First-principles data

With hybrid DFT (HSE06), we obtain for TlI (space group Fm-3m, No. 225) (on the lattice of TlAt) a calculated direct band gap of 2.953 eV. Experiment gives unstrained TlI (Cmcm) a band gap of 2.8 eV. Calculations on ZrAgIn (space group P6₃/mmc, No. 194) with hybrid DFT (HSE06) yield a DOS near EF (about ±0.2 eV) of 0.569 states/eV per atom, a Voigt–Reuss–Hill shear modulus of 55.35 GPa, a Young's modulus (Voigt–Reuss–Hill average) of 140.6 GPa, a VRH Poisson's ratio of 0.270, a longitudinal sound velocity vl (polycrystalline) of 4.558 km s⁻¹ and a transverse elastic wave velocity in the polycrystal of 2.557 km s⁻¹. With hybrid DFT (HSE06), we obtain for CdSnGeO₅ (space group C2/c, No. 15) a volume per atom of 12.9 Å³/atom. Calculations on LaAgAs (space group P63/mmc) with PET-MAD-S 1.6 (machine-learned potential) yield a volume per atom of 24.0 Å³/atom. Calculations on InGa5B2Sb8 (space group R3m) (-3% uniaxial strain along [11-20], other dimensions held) with MACE-MPA-0+D3(BJ) (machine-learned potential) yield a frequency of the lowest Γ-point optical mode (negative values denote imaginary frequencies) of 19.54 cm^-1. With DFT-PBEsol, we obtain for InGaS2Te (space group Cc) a Voigt–Reuss–Hill shear modulus of 12.24 GPa, a Young's modulus (Voigt–Reuss–Hill average) of 30.88 GPa, a max. Γ phonon freq. (computed cell) of 372.5 cm^-1, a mixing enthalpy with respect to Cc Ga₂S₂Te and Cc In₂S₂Te of 9.680 meV atom⁻¹, a VRH Poisson's ratio of 0.261 and a longitudinal sound velocity vl (polycrystalline) of 2.898 km s⁻¹. With PET-MAD-S 1.6 (machine-learned potential), we obtain for CaWS4 (space group I41/a) (remark: without LO-TO splitting) a highest optical phonon frequency at Γ of 471 cm^-1. Calculations on Ba₂Cd₃Ge (space group R-3m, No. 166) with DFT (r2SCAN) yield a volume per atom of 28.5 Å³/atom. With DFT-PBEsol, we obtain for AgLi₂PS₄ (space group I-42m, No. 121) (+4.5% shear strain between [100] and [001]) a calculated direct band gap of 2.401 eV. Calculations on Ca₂CrSbO₆ (space group C2/m, No. 12) with DFT-PBEsol yield a total magnetic moment per atom of 0.30 μ_B/atom. Experiment gives Ca2CrSbO6 (P21/c) a saturation moment per atom of 0.236 μB (powder, 5 K, magnetometry). Calculations on alpha-PbO (space group P4/nmm) (-1.5% biaxial strain in the (110) plane) with hybrid DFT (HSE06) yield a calculated direct band gap of 3.244 eV. As measured, unstrained PbO (P4/nmm) has a smallest direct gap of 2.84 eV (300 K, optical absorption). With r²SCAN+D3(BJ), we obtain for Bi₃SbS₄Br₄ (space group P1, No. 1) (+2.4% biaxial strain in the (100) plane) a length of lattice vector a of 6.257 angstrom, a b of 7.493 angstrom, a lattice parameter c of 8.172 angstrom, a theoretical density of 5.781 g cm⁻³, a mean nearest-neighbour distance of 2.701 angstrom and a minimum first-shell coordination distance d_min of Sb of 2.472 angstrom. Calculations on Ca₃AgMg₂ (space group P4/mmm, No. 123) (on the lattice of Ca3AgIn2) with GAM yield a DOS near EF (about ±0.2 eV) of 0.795 states/eV per atom. Calculations on WNi₂ (space group Cmcm, No. 63) with mBEEF yield a DOS near EF (about ±0.2 eV) of 0.422 states/eV per atom. With PET-OMat-S (machine-learned potential), we obtain for VMn₃Sn₂C₂ (space group P3m1, No. 156) an incompressibility of 122 GPa. Calculations on Nb₂S₅ (space group C2/c, No. 15) with DFT-PBEsol yield an incompressibility of 55 GPa. With PET-OMat-S (machine-learned potential), we obtain for YAu2Ge2 (space group I4/mmm) (at 9 GPa) (remark: without LO-TO splitting) a highest optical phonon frequency at Γ of 319 cm^-1. With optB88-vdW, we obtain for ZnAgIn (space group P4/nmm) (on the lattice of AuAgIn) a DOS near EF (about ±0.2 eV) of 0.261 states/eV per atom. With DFT (r2SCAN), we obtain for Fr₂CaZnI₆ (space group P-3m1, No. 164) a calculated direct band gap of 2.561 eV. Calculations on InPS₃Se (space group P1, No. 1) with DFT (r2SCAN) yield a length of lattice vector a of 5.784 angstrom, a b of 5.879 angstrom, a lattice parameter c of 6.105 angstrom, a theoretical density of 3.417 g cm⁻³, a mean nearest-neighbour distance of 2.152 angstrom and a minimum first-shell coordination distance d_min of S of 2.046 angstrom. Calculations on Ta4MnCo (space group I422) with SG4 yield a volume per atom of 15.4 Å³/atom. With DFT-PBEsol, we obtain for Li2GaBTe4 (space group I-4) an electron effective mass m* of 0.50 m₀. With PBEsol+D3(BJ), we obtain for Rb2ZnO2 (space group I4/mmm) an E_form of -1.46 eV atom⁻¹. Calculations on InAu2Sb (space group R-3m) with PET-OMAD-S (machine-learned potential) yield a frequency of the lowest Γ-point optical mode (negative values denote imaginary frequencies) of 76.25 cm^-1.